hexagonal GaInO3 (No. 194), at the lattice parameters of ScInO3 | GW (G0W0@PBEsol) | computed smallest valence-to-conduction band gap at the same k-point: 1.605 eV [lab value: unstrained GaInO3 (β-Ga2O3 type, C2/m): band gap = 3.3 eV (approximate)]
ZnCdSSe (Pm) | HSE06@PBE | computed smallest valence-to-conduction band gap at the same k-point: 1.837 eV [lab value: Cd0.5Zn0.5S0.5Se0.5 (wurtzite, P63mc): band gap = 2.43 eV (film, 300 K, optical transmission)]
rhombohedral CaCN2 (No. 166) | PBEsol | computed smallest valence-to-conduction band gap at the same k-point: 4.268 eV
HfSnO4 (P-4m2) | PW91 | computed smallest valence-to-conduction band gap at the same k-point: 1.767 eV